When NbO2 [I4_1/amd] ((110)-plane biaxial strain: -0.5%) is calculated with PBEsol, the near-Fermi-level density of states (DOS, window half-width ≈ 0.2 eV) is 0.242 states/eV per atom, the E_strain is 0.618 meV atom⁻¹ and the average in-plane normal stress (+ tensile, − compressive) is -1.391 GPa.
We ran r²SCAN on VO2F [P4/mmm] and found that its mass density is 3.386 g/cm^3, its mean nearest-neighbor separation is 1.833 Å, its lattice parameter a is 3.604 Å, its length of lattice vector c is 3.849 Å and its mean distance between the vanadium site and the 6 closest atoms is 1.843 Å.
We ran PBE on MoRu2Ni [P-6m2] and found that its near-Fermi-level density of states (DOS, window half-width ≈ 0.2 eV) is 1.417 states/eV per atom, its avg. Fermi velocity v_F is 2.846 10⁵ m/s, its unscreened plasma energy averaged over polarisation directions is 5.763 eV, its Drude ħω_p (ab-plane component) is 6.070 eV, its intraband plasma frequency ω_p (E ∥ c) is 5.094 eV and its orientation-averaged ρλ product is 5.930 10⁻¹⁶ Ω m².
When TiRh (phase not stated) is measured, the band gap is 0 eV (a metal, no gap). When B2 TiRh [Pm-3m] is calculated with PBEsol, the theoretical band-gap energy is 0.0 eV.
When WReSe4 [P-6m2] is calculated with PBE+D3(BJ), the near-Fermi-level density of states (DOS, window half-width ≈ 0.2 eV) is 0.560 states/eV per atom, the spin polarization near the Fermi level is 8.41 % and the largest on-site spin moment is 0.250 μ_B.
When Hg5S3Se2 [R3m] is calculated with r²SCAN (remark: doubtful: it includes the strain energy of another functional's geometry), the heat of formation is -0.2 eV per atom.
We ran MACE-MPA-0 (machine-learned potential) on InZnSiN3 [Cc] (+2.4% biaxial strain in the (001) plane, other dimensions held) and found that its E_strain is 15.55 meV atom⁻¹ and its average in-plane normal stress (+ tensile, − compressive) is 7.975 GPa.
Experimentally, Fe0.5Ni0.5 (alloy, Fm-3m) has a saturation moment per atom of 1.65 μB (magnetisation). We ran PBE+rVV10L on tetrataenite (NiFe) and found that its net magnetic moment μ is 1.6 μ_B/atom.
When Hf3ZrO8 [Pmm2] is calculated with PBE (remark: doubtful: the result may have an error that comes from the set-up or the analysis), the electron effective mass m* is 0.87 m₀.
In the lab, unstrained LiIrGa2 (Fm-3m) shows a band gap of 0 eV (a metal, no gap). When LiIrGa2 [Fm-3m] (-3% biaxial strain in the (001) plane) is calculated with PBEsol, the theoretical band-gap energy is 0.0 eV.
We ran PBE0@PBE on TaNbO5 [Pmm2] and found that its theoretical band-gap energy is 4.6 eV.
We ran vdW-DF-cx on RuNi3SiGe3 [Pm] (remark: doubtful: it includes the strain energy of another functional's geometry) and found that its heat of formation is -0.3 eV per atom.
When BaAg2S2 [P-3m1] is calculated with AM05, the heat of formation is -0.8 eV per atom.
When ordered Rb0.5K0.5Au3S2 [Cm] (-0.75% uniaxial deformation along [001]) is calculated with PBE, the longest K bond length in the first coordination shell is 4.029 Å and the average lateral strain is 0.321 %.
When In4SeS3 [P3m1] is calculated with PBE+D3(BJ), the orientationally averaged effective hole mass (harmonic average) is 0.226 m₀, the modulus of rigidity (Hill average) is 15.76 GPa, the Hill Young's modulus E_H is 40.08 GPa, the elastic constant C11 is 70.83 GPa and the elastic constant C12 is 23.37 GPa.
Measurements on NiAl (Pm-3m) find a volume of 11.96 Å³/atom (diffraction). We ran LDA on NiAl [Pnma] and found that its average volume per atom is 11 Å3/atom.